DFT results

## triclinic BaBeSi2Te6 (P1, no. 1)
r2SCAN+rVV10 results
formation energy from the elements: -0.6 eV/atom

## CsCl-type SnTe
r2SCAN+rVV10 results
volume: 29 A^3/atom
experiment: SnTe (Fm-3m): volume 31.45 Å³/atom (diffraction)

## tetragonal CaIF (P4/nmm, no. 129)
rev-vdW-DF2 results
formation energy from the elements: -2.9 eV/atom

## monoclinic BaBi2O4 (C2/m, no. 12)
GGA-PBEsol results
formation energy from the elements: -1.7 eV/atom

## RbTlAg2I6 (P1)
r2SCAN+rVV10 results
formation energy from the elements: -0.6 eV/atom

## rhombohedral Ba4Cu3SbO12 (R-3m, no. 166)
r²SCAN results
mass density: 6.53 g cm⁻³
E_coh per atom: 4.62 eV/atom

## Li3IrO4 (C2/m)
r²SCAN results
calculated E_gap: 0.8 eV

## Tl2SeO3 (Cm)
r2SCAN+rVV10 results
shear modulus μ: 8 GPa
elastic modulus: 22 GPa